First-principles data

Q: What does AM05 give for FeNi [#221]?
A: The density of states within about 0.2 eV of the Fermi level is 1.632 states/eV per atom, the mean Fermi velocity is 2.550 10⁵ m/s, the spin polarisation near the Fermi level is -79.47 % and the largest spin moment on one atom is 2.700 μB.
Experimentally, FeNi (alloy, Fm-3m) has an ordered moment of 2.6 μB (for Fe, neutron diffuse scattering).

Q: What does r²SCAN give for HfMoN$_2$ [#187]?
A: The density of states within about 0.2 eV of the Fermi level is 0.399 states/eV per atom.

Q: What does r²SCAN give for MoN$_2$Ti [#187] (lattice fixed to that of HfMoN$_2$)?
A: The density of states within about 0.2 eV of the Fermi level is 0.470 states/eV per atom and the mean Fermi velocity is 3.807 10⁵ m/s.

Q: What does DFT-LDA give for Ag$_3$Au$_3$In$_2$ [#187]?
A: The density of states within about 0.2 eV of the Fermi level is 0.351 states/eV per atom.

Q: What does rev-vdW-DF2 give for rock-salt NTi (uniaxially strained by -0.75% along [111])?
A: The density of states within about 0.2 eV of the Fermi level is 0.419 states/eV per atom, the mean Fermi velocity is 7.052 10⁵ m/s, the energy relative to the unstrained cell is 0.677 meV/atom and the uniaxial stress, positive in tension is -3.145 GPa.

Task: estimate the DFT-LDA result for CaCu5-type Co$_5$La.
Answer: density of states within about 0.2 eV of the Fermi level 1.766 states/eV per atom, spin polarisation near the Fermi level -77.06 % and largest spin moment on one atom 1.515 μB
As measured, it has an ordered moment of 1.76 μB (for Co, 293 K, time-of-flight neutron powder diffraction).

Q: What does GGA-PBE give for Rh$_3$Si$_2$ [#164] ((10-10) plane strained biaxially by -3%)?
A: The density of states within about 0.2 eV of the Fermi level is 0.226 states/eV per atom.

Q: What does GGA-PBE give for WP2 [Cmc21]?
A: The density of states within about 0.2 eV of the Fermi level is 0.187 states/eV per atom and the energy relative to the C2/m structure is -14.09 meV/atom.